According to PBEsol, Au3In2Bi (space group C2/m) has an atomic volume of 21.7 Å³ per atom.
According to PBEsol, In4SiO8 (space group C2/m) (at 1.5 GPa) has an atomic volume of 12.7 Å³ per atom.
At the PBEsol level, AgSnF6 (space group P-1) (-1.5% (001) biaxial strain) shows an atomic volume of 13.7 Å³ per atom. In experiments on unstrained AgSnF6 (P-1), the volume is 14.73 Å³/atom (diffraction).
According to SevenNet-l3i5 (machine-learned potential), cubic perovskite KPbBr3 (space group Pm-3m) has an atomic volume of 42.5 Å³ per atom.
At the PET-OMat-S (machine-learned potential) level, Sc2AlAs3 (space group Immm) shows an atomic volume of 20.2 Å³ per atom.
According to PBEsol, SnSiGe2 (space group R3m) (-0.5% biaxial strain in the (10-10) plane) has an atomic volume of 24.6 Å³ per atom.
At the PBEsol level, Zr2Co2BiSb (space group R3m) shows an atomic volume of 18.7 Å³ per atom.
At the PBEsol level, NbMoN2 (space group P-3m1) (at 15 GPa) shows an atomic volume of 9.8 Å³ per atom.
According to PET-OMat-S (machine-learned potential), Ta2O5 (space group Pmm2) has an atomic volume of 12.8 Å³ per atom. In the lab, Ta2O5 (Pmmm) shows a volume of 12.73 Å³/atom (diffraction).
According to WC, HgZn3S2Se2 (space group Amm2) (+1% biaxial strain in the (010) plane) has an atomic volume of 23.1 Å³ per atom.
At the PET-OMat-S+D3(BJ) (machine-learned potential) level, BiSbSeTe2 (space group R3m) (+1.2% (0001) biaxial strain) shows an atomic volume of 31.0 Å³ per atom.
At the PBEsol level, GeWO5 (space group Pmm2) shows an atomic volume of 12.2 Å³ per atom.
According to PBE, Cs2Pb2Cl3I3 (space group P-4m2) (at 1.5 GPa) has an atomic volume of 42.2 Å³ per atom.
At the SevenNet-l3i5 (machine-learned potential) level, MgIn2HfO6 (space group P-6m2) shows an atomic volume of 13.1 Å³ per atom.
At the SevenNet-0 (machine-learned potential) level, GaAlO3 (space group R-3) (ordered, space group R-3, 38% unlike pairs) shows an atomic volume of 9.4 Å³ per atom.
According to PBE+D3(BJ), NbTi2MoS8 (space group P-6m2) (uniaxial strain ε = +1.6% along [11-20]) has an atomic volume of 18.2 Å³ per atom.